First-principles data

Q: What does r²SCAN give for triclinic Na14(Se3)(PO4)4 in P1?
A: The formation energy is -2.15 eV/atom.

Task: estimate the r²SCAN result for monoclinic MnFeGe2 in C2/m.
Answer: formation energy -0.04 eV/atom

Task: estimate the r2SCAN+rVV10 result for triclinic AlSi5B23 in P1.
Answer: formation energy -0.02 eV/atom

Task: estimate the r2SCAN+rVV10 result for orthorhombic ZnSnSe2 in Pna21.
Answer: formation energy -0.53 eV/atom

Q: What does r²SCAN give for orthorhombic Nb5B2N2 in Cmmm?
A: The formation energy is -0.92 eV/atom.

Task: estimate the r²SCAN result for orthorhombic Y2Ti2Si3 in Pnma (spin polarisation off).
Answer: formation energy -0.80 eV/atom

Q: What does r²SCAN give for NiPd9Sn2 in P-3m1?
A: The formation energy is -0.31 eV/atom.

Q: What does r²SCAN give for V3SiC2 in P63/mmc?
A: The formation energy is -0.57 eV/atom.

Q: What does r²SCAN give for BaAu2SiS4 in I222?
A: The formation energy is -1.00 eV/atom.

Task: estimate the r2SCAN+rVV10 result for tetragonal MgCd2TeSe2 in I-4m2.
Answer: formation energy -0.88 eV/atom

Task: estimate the r²SCAN result for monoclinic NiInGe in P21/m.
Answer: formation energy -0.16 eV/atom

Task: estimate the r²SCAN result for Ba2AgTaO5 in R3.
Answer: formation energy -2.69 eV/atom

Task: estimate the r2SCAN+rVV10 result for monoclinic PdGa2Se4 in P21/c.
Answer: formation energy -0.59 eV/atom

Q: What does r2SCAN+U give for Y3MnO6 in R-3?
A: The formation energy is -3.45 eV/atom.

Task: estimate the r²SCAN result for Ba2SnO3 in P21/c.
Answer: formation energy -2.45 eV/atom

Q: What does r2SCAN+rVV10 give for triclinic Sn3NbTe5 in P-1?
A: The formation energy is -0.34 eV/atom.

Q: What does r²SCAN give for GeP2 in Pbam?
A: The formation energy is -0.02 eV/atom.

Task: estimate the r²SCAN result for KCl4F5 in I4/m.
Answer: formation energy -0.95 eV/atom

Task: estimate the r²SCAN result for rhombohedral PrCd3O5 in R-3m.
Answer: formation energy -1.71 eV/atom

Q: What does r²SCAN give for In3B4 in C2/m?
A: The formation energy is 0.05 eV/atom.

Task: estimate the r²SCAN result for GeIrO3 in P-1.
Answer: formation energy -1.25 eV/atom

Task: estimate the r2SCAN+rVV10 result for triclinic GeSb2Se5 in P-1.
Answer: formation energy -0.25 eV/atom

As measured, AlSb (F-43m) has a formation enthalpy of -50.4 kJ/mol (298 K, tabulated standard enthalpy).
Q: What does r2SCAN+rVV10 give for rock salt aluminum antimonide in Fm-3m (spin polarisation off)?
A: The formation energy is 0.03 eV/atom.

Task: estimate the r2SCAN+rVV10 result for triclinic Lu2HgSiO6 in P-1.
Answer: formation energy -3.03 eV/atom

Experimentally, KFeO2 (Pbca) has a formation enthalpy of -691 kJ/mol (298 K, thermochemical tables).
Q: What does r2SCAN+U give for monoclinic potassium ferrite (KFeO2) in C2/c?
A: The formation energy is -1.63 eV/atom.

Q: What does r2SCAN+rVV10 give for trigonal AuVSe3 in P-3m1?
A: The formation energy is -0.40 eV/atom.

Task: estimate the r²SCAN result for monoclinic Ge2N in P21/c.
Answer: formation energy -0.01 eV/atom

Q: What does SCAN give for orthorhombic SiSCl2 in Pna21?
A: The formation energy is -1.19 eV/atom.

Q: What does r²SCAN give for GaRhF6 in Imma?
A: The formation energy is -2.32 eV/atom.

Task: estimate the r²SCAN result for tetragonal Hf3Pt4Sb4 in I-42m.
Answer: formation energy -0.97 eV/atom

Q: What does r²SCAN give for hexagonal LaNiMn2N3 in P6322?
A: The formation energy is -0.48 eV/atom.

Q: What does HSE give for tetragonal beryllium phosphorus nitride (BeP2N4) in I-42d?
A: The formation energy is -0.65 eV/atom.